Simulation summary

## LaScTl2Se4 [P2/m], Zn substituting for Tl (site 2 of 2), 1 in 8
r2SCAN results
net spin moment of the cell: 1 μB
largest spin moment on one atom: 0.256 μB

## Al₂Ca₃Ga₄ [C2/m], Cᵢ⁰, 27 atoms/cell
HSE06 results
density of states within about 0.4 eV of the Fermi level: 0.296 states/eV per atom

## AsBa₂Bi₅ [Cm]
GAM results
remark: doubtful: it includes the strain energy of another functional's geometry
formation energy: -0.26 eV/atom

## N₈TaY₃Zr₃ [R3̄m]
HSE06 results
density of states within about 0.4 eV of the Fermi level: 0.160 states/eV per atom

## BaNiO₅Yb₂, (100) thin film, approximately 7 Å thick, with Co on the outermost Ni sites
r2SCAN results
remark: 4f moments left out
net magnetic moment: 0.28 μB/atom

## N₃Y₂Zr₂ [C2/m]
r2SCAN results
volume: 15.5 Å³/atom

## Ag₂PdSc₃ [P4/mmm]
r2SCAN results
density of states within about 0.4 eV of the Fermi level: 0.782 states/eV per atom

## ordered Mg₀.₅Zn₀.₅Ag [Fm3̄m]
r2SCAN results
lattice constant a: 6.422 Å
density: 7.660 g/cm³
mean distance to the nearest neighbour: 2.781 Å
shortest distance between two atoms: 2.781 Å
experiment: a = 6.452 Å (diffraction)

## In₃N₂P [P3m1], Cd_In (site 3 of 6), substituted fraction x = 1/18
r2SCAN results
lattice constant a: 3.714 Å
lattice constant c: 18.52 Å
mean distance from the doped site to its nearest neighbour: 2.185 Å
change in volume per atom: -0.735 %

## Pt₂RhTi₃ [P4/mmm], (110)-oriented surface, 8.0-Å-thick slab
HSE06 results
work function: 4.12 eV

## GeV₅ [Cmmm], (100)-oriented surface, 6.2-Å-thick slab
PBEsol results
work function: 4.91 eV

## AgBaZn₂ [R3̄m], (112̄0)-oriented surface, 6.7-Å-thick slab
r2SCAN results
surface energy: 0.70 J/m2

## Ir₃PtSi₄Zr₂ [P4̄m2]
AM05 results
density of states within about 0.4 eV of the Fermi level: 0.394 states/eV per atom

## In₂Pd [Fddd], (010)-oriented surface, 7.4-Å-thick slab
HSE06 results
remark: doubtful: it includes the strain energy of another functional's geometry
surface energy: 0.79 J/m2

## Mg2Cu3P [P63/mmc], (10-10) surface, 8.6 Å film
HSE06 results
remark: doubtful: it includes the strain energy of another functional's geometry
surface energy: 1.02 J/m2

## GeNaP [P3m1], Krᵢ⁰, 72 atoms per supercell, pure elements as reference
SevenNet-l3i5+D3(BJ) (machine-learned potential) results
formation energy: 2.87 eV

## IrCo2Ga [F-43m], (110) surface, 4.1 Å film
HSE06 results
remark: doubtful: it includes the strain energy of another functional's geometry
surface energy: 1.56 J/m2

## calcium iridate (CaIrO₃) [R3̄], (0001)-oriented surface, 4.8-Å-thick slab
PBEsol results
work function: 1.69 eV

## Co₄InMn [F4̄3m], V_Mn⁰, 24 atoms/cell
PBEsol results
density of states within about 0.4 eV of the Fermi level: 1.228 states/eV per atom
spin polarisation near the Fermi level: -50.94 %
net spin moment of the cell: 32.59 μB
largest spin moment on one atom: 3.346 μB

## Ga₂IrSc, (110) thin film, around 8 Å in thickness, indices relative to the ordered structure's axes
mBEEF results
density of states within about 0.2 eV of the Fermi level: 0.585 states/eV per atom

## Al₂Ga₆N₅P₃ [Pm], V_Ga⁰ (site 6 of 6), 32 atoms per supercell, pure elements as reference
r2SCAN+rVV10 results
remark: doubtful
formation energy: 3.27 eV

## potassium lanthanum sulfide (KLaS₂) [R3̄m], (112̄0)-oriented surface, 6.4-Å-thick slab
LDA results
electron affinity: 2.61 eV

## Pt₄S₃Se₇Ti [Cm], Sb_Se (site 5 of 7), 14.3% Sb doping
rev-vdW-DF2 results
density of states within about 0.4 eV of the Fermi level: 0.251 states/eV per atom

## Ta4Nb3C7 [R-3m], Ti substituting for Ta (site 1 of 2), 8.33% Ti
PBEsol results
density of states within about 0.4 eV of the Fermi level: 0.329 states/eV per atom

## Fe₃Ni₂ [Pmna], (100)-oriented surface, 4.0-Å-thick slab
PBEsol results
net magnetic moment: 1.93 μB/atom

## zinc-blende BeSe [F-43m]
r2SCAN results
computed band gap: 3.13 eV
experiment: band gap = 4.0 eV

## stannite Cu₂GeHgS₄, Si_Cu, substituted fraction x = 1/8
PBEsol results
computed gap between filled and empty levels: 0.000 eV

## Ag₂BaInSe₄ [I4̄2m], (100)-oriented surface, 10.8-Å-thick slab
r2SCAN+D3(BJ)-ATM+SOC results
work function: 5.79 eV

## Ba2CaPd3O6 [Fmmm], Sb substituting for Pd (site 2 of 2), 1 in 6
PBEsol results
net spin moment of the cell: 1 μB
largest spin moment on one atom: 0.583 μB

## CoTaV [P4/nbm]
r2SCAN results
formation energy: -0.07 eV/atom

## CdS₂Se₂Zn₃ [Pm], Mg_Zn (site 2 of 3), substituted fraction x = 1/12
LDA results
computed widest gap near the Fermi level: 1.185 eV
computed gap between filled and empty levels: 1.185 eV

## BCrMgY₂ [P4/mmm]
r2SCAN results
transverse speed of sound in a polycrystal: 3.156 km/s
elastic Debye temperature: 370.2 K